SevenNet-0 (machine-learned potential) predicts that rock-salt sodium bromide (Fm$\bar{3}$m, #225) (ε = +3% along [001], all other strain components zero) has an E$_{strain}$ of 2.469 meV per atom and an axial stress under uniaxial loading (tensile positive) of 0.900 GPa. DFT (PBE) gives ordered In$_{0.75}$Ga$_{0.25}$P (P$\bar{4}$3m, #215) (remark: doubtful: it includes the strain energy of another functional's geometry) an E$_f$ of -0.3 eV/atom. BLYP gives PtNi$_5$ (Cmmm, #65) (+2% [001] uniaxial strain) an average DOS within approximately ±0.2 eV of the Fermi level of 1.627 states/eV per atom, a near-E$_F$ spin polarization of -76.97 % and a highest spin magnetic moment among all atomic sites of 0.680 μ_B. DFT (PBEsol) gives IrPt$_2$NiSi$_4$ (Pm, #6) (under biaxial strain of -3% in the (001) plane) an average DOS within approximately ±0.2 eV of the Fermi level of 0.254 states/eV per atom, an E$_{strain}$ of 28.61 meV per atom and a mean biaxial stress (tension positive) of -11.25 GPa. r2SCAN meta-GGA predicts that BaPbTi$_2$O$_6$ (P4/mmm, #123) (at 15 gigapascals) has a calculated lowest direct bandgap of 2.289 eV. DFT-LDA predicts that Pb2YInSe5 (Cmc21) (remark: doubtful: it includes the strain energy of another functional's geometry) has an E$_f$ of -0.9 eV/atom. MACE-MPA-0 (machine-learned potential) gives Be$_3$MnCoZn$_3$ (P$\bar{4}$m2, #115) a Voigt–Reuss–Hill shear modulus of 53.90 GPa, a modulus of elasticity (Hill average) of 142.9 GPa, a C$_{11}$ of 159.4 GPa, a C$_{12}$ of 126.2 GPa, a C$_{13}$ of 120.4 GPa and a C$_{33}$ of 178.3 GPa. optB88-vdW gives dyscrasite (Ag$_3$Sb) (Pmm2, #25) (-2% [001] uniaxial strain) an average DOS within approximately ±0.2 eV of the Fermi level of 0.317 states/eV per atom, a ⟨v$_F$⟩ of 8.983 10⁵ m/s, an E$_{strain}$ of 0.668 meV per atom and an axial stress under uniaxial loading (tensile positive) of -0.601 GPa. MACE-MPA-0 (machine-learned potential) predicts that α′-Ag$_3$In (Pm$\bar{3}$m, #221) has a cell volume per atom of 19 Å^3/atom. In experiments on Ag3In (Pm-3m), the volume is 17.79 Å³/atom (diffraction). DFT-LDA predicts that ordered W$_{0.5}$Mo$_{0.5}$S$_{1.75}$Se$_{0.25}$ (P3m1, #156) ((0001)-plane biaxial strain: +2%, cell clamped out of plane) (remark: doubtful: the gap is so narrow that the bands may be inverted) has an effective mass of electrons of 0.61 m_0. AM05 predicts that ordered Ca$_{0.5}$Sr$_{0.5}$SnO$_3$ (P4/mmm, #123) (at 3 gigapascals) (remark: doubtful) has a hole effective mass m$_h$* harmonically averaged over directions of 1.018 m_0. LAK gives Hf$_2$VRh (I4$_1$/amd, #141) (remark: doubtful: it includes the strain energy of another functional's geometry) a ΔE relative to the P4/mmm ordered structure (33% unlike pairs) of 1.595 meV per atom. DFT (PBEsol) predicts that InAlB2N4 (R3m) has a Voigt–Reuss–Hill shear modulus of 49.39 GPa, a modulus of elasticity (Hill average) of 137.7 GPa, a C$_{11}$ of 253.7 GPa, a C$_{12}$ of 233.4 GPa and a C$_{13}$ of 101.4 GPa. DFT (PBEsol) predicts that Cu$_3$O$_2$Se (P$\bar{6}$m2, #187) (at 2.5 gigapascals) has a unit-cell edge length a of 3.448 Å, a unit cell dimension c of 15.30 Å, a theoretical density of 6.358 g/cm^3, a mean nearest-neighbour distance of 1.928 Å, a shortest Se nearest-neighbour distance of 1.835 Å and a longest Se–neighbour distance in the first coordination sphere of 1.835 Å. DFT (PBEsol) predicts that Ga$_6$AsSb$_5$ (Cm, #8) (under biaxial strain of +1% in the (001) plane) has an E$_{strain}$ of 1.709 meV per atom and a mean biaxial stress (tension positive) of 1.094 GPa. DFT (PBEsol) predicts that copper iron selenide (CuFeSe$_2$) (P$\bar{4}$2m, #111) has a cell volume per atom of 19 Å^3/atom. In the lab, CuFeSe2 (P-42c) shows a volume of 21.12 Å³/atom (diffraction). DFT (PBE) gives Ba4MgZr5O15 (Cmmm) a theoretical density of 5.687 g/cm^3, a mean nearest-neighbour distance of 2.236 Å, a unit-cell edge length a of 5.984 Å, a lattice constant b of 29.43 Å, a unit cell dimension c of 4.210 Å and a Mg-site bond length averaged over the 12 nearest neighbours of 2.900 Å. DFT (PBE) predicts that BaCaTiNbO$_6$ (P4mm, #99) (at 15 gigapascals) has a calculated E$_{gap}$ of 0.0 eV. Buckingham (force field) gives titanium dioxide (TiO$_2$) (Fd$\bar{3}$m, #227) ((110)-plane biaxial strain: -2.25%, cell clamped out of plane) an E$_{strain}$ of 14.48 meV per atom and a mean biaxial stress (tension positive) of -4.211 GPa. PBE+D3(BJ) predicts that Tl$_2$SbBi (P4/mmm, #123) (remark: doubtful) has a ⟨v$_F$⟩ of 6.581 10⁵ m/s. rev-vdW-DF2 gives ordered MnPS$_{1.5}$Se$_{1.5}$ (R3, #146) (under biaxial strain of +3% in the (0001) plane) an out-of-plane strain normal to (0001) of -1.638 %. DFT (PBEsol) predicts that Ga$_3$Al$_2$InN$_6$ (P31m, #157) has a cell volume per atom of 12 Å^3/atom. DFT (PBE) gives a 2D form of SbTaSe$_4$ a mean nearest-neighbour distance of 2.635 Å, a vertical distance between the top and bottom atoms of 3.135 Å, a unit-cell edge length a of 3.742 Å, a lattice constant b of 6.845 Å and a Ta-site bond length averaged over the 6 nearest neighbours of 2.617 Å. PET-OMat-S (machine-learned potential) predicts that tetragonal rutile vanadium dioxide (+1% [100] uniaxial strain) has an E$_{strain}$ of 0.610 meV per atom and an axial stress under uniaxial loading (tensile positive) of 1.841 GPa.